Computed values

When Mn5Si3 (P63/mcm) is measured, the ordered moment is 2.3 μB (for Mn, the largest of the sites' moments). Within DFT-PBE, hexagonal Mn5Si3 (P63/mcm) is found to have a spin magnetic moment of Mn of 2.65 μB.

Mn3Ta2O8 (I4_1/a) was studied in vdW-DF2, where its spin magnetic moment of Mn equals 4.12 μB.

Experiment gives MnS2 (Pa-3) an ordered moment of 5 μB (pyrite, for Mn). pyrite-type MnS2 was studied in hybrid DFT (HSE06), where its spin magnetic moment of Mn equals 4.42 μB.

α-MnMoO4 (C2/m) was studied in rev-vdW-DF2, where its spin magnetic moment of Mn equals 3.90 μB.

K2Mn(SO4)2·2H2O (P-1) was studied in DFT (r2SCAN), where its spin magnetic moment of Mn equals 4.26 μB.

Experiment gives Bi2MnTe4 (R-3m) an ordered moment of 4.04 μB (for Mn, 10 K, neutron powder diffraction). Bi2MnTe4 (R-3m) was studied in rVV10, where its spin magnetic moment of Mn equals 4.23 μB.

In experiments on Mn3Sn (P63/mmc), the ordered moment is 3 μB (hexagonal, AB-stacked breathing kagome, for Mn, neutron diffraction). Mn3Sn (P63/mmc) was studied in r²SCAN+D4, where its spin magnetic moment of Mn equals 3.81 μB.

As measured, MnPSe3 (R-3) has an ordered moment of 3.6 μB (for Mn, 1.5 K, neutron powder diffraction). MnPSe3 (R-3) was studied in optB86b-vdW, where its spin magnetic moment of Mn equals 4.16 μB.

MnGeAs2 (I-42d) was studied in hybrid DFT (HSE06), where its spin magnetic moment of Mn equals 4.32 μB.

Within optB86b-vdW, Pb2MnO4 (P-42_1c) is found to have a spin magnetic moment of Mn of 2.33 μB.

In experiments on TbMnO3 (Pnma), the ordered moment is 3.9 μB (single crystal, for Mn, 15 K, neutron diffraction). Within vdW-DF2, orthorhombic TbMnO3 (remark: 4f moments left out) is found to have a spin magnetic moment of Mn of 3.06 μB.

braunite Mn7SiO12 was studied in revTPSS, where its spin magnetic moment of Mn equals 3.95 μB.

Experiment gives TlMnCl3 (phase not stated) an ordered moment of 4.7 μB (for Mn, 4.2 K, neutron diffraction). Within r²SCAN+D3, cubic perovskite TlMnCl3 (Pm-3m) (remark: D3 may have made this false) is found to have a spin magnetic moment of Mn of 4.38 μB.

Experimentally, MnPt (P4/mmm) has an ordered moment of 4.3 μB (for Mn, neutron diffraction). L10 MnPt was studied in hybrid DFT (HSE06), where its spin magnetic moment of Mn equals 4.31 μB.

Within SCAN, chalcopyrite MnGeP2 is found to have a spin magnetic moment of Mn of 3.87 μB.

Experimentally, BaMn2As2 (I4/mmm) has an ordered moment of 3.88 μB (tetragonal ThCr2Si2-type, for Mn, 10 K, neutron powder diffraction). Within r²SCAN+rVV10, BaMn2As2 (I4/mmm) is found to have a spin magnetic moment of Mn of 3.90 μB.

In the lab, MnSn2 (I4/mcm) shows an ordered moment of 2.36 μB (CuAl2 (C16) type, for Mn, 77 K, neutron diffraction). Within revPBE+D3, MnSn2 (I4/mcm) is found to have a spin magnetic moment of Mn of 2.35 μB.

As measured, Pd2MnSn (Fm-3m) has an ordered moment of 4.23 μB (for Mn, magnetic and neutron diffraction study). Pd2MnSn (Fm-3m) was studied in vdW-DF-cx, where its spin magnetic moment of Mn equals 3.89 μB.

Experimentally, MnNi (tetragonal, P4/mmm) has an ordered moment of 4 μB (for Mn, 0 K). Within MS2, MnNi (P4/mmm) is found to have a spin magnetic moment of Mn of 3.38 μB and a spin magnetic moment of Ni of 0.00 μB.

Within r²SCAN+rVV10, Sm2Mn3Sb4S12 (C2/m) (remark: 4f moments left out) is found to have a spin magnetic moment of Mn of 4.21 μB.

Experiment gives Ru2MnGe (Fm-3m) an ordered moment of 3.8 μB (for Mn, neutron diffraction). Within vdW-DF-cx, full-Heusler Ru2MnGe is found to have a spin magnetic moment of Mn of 2.97 μB.

When Mn3B4 (Immm) is measured, the ordered moment is 2.92 μB (orthorhombic, for Mn, 4.2 K, Mn I site). Mn3B4 (Immm) was studied in r²SCAN0, where its spin magnetic moment of Mn equals 3.99 μB.

Measurements on MnF2 (P42/mnm) find an ordered moment of 5.04 μB (for Mn, the spin part alone, by magnetic x-ray diffraction). Within B3LYP, rutile MnF2 (P42/mnm) is found to have a spin magnetic moment of Mn of 4.27 μB.

In experiments on Mn3Ge (P63/mmc), the ordered moment is 2.2 μB (for Mn, give or take 0.1, at 10 K, by polarised neutron diffraction, on a single crystal). Within revPBE+D3, hexagonal Mn3Ge is found to have a spin magnetic moment of Mn of 1.80 μB.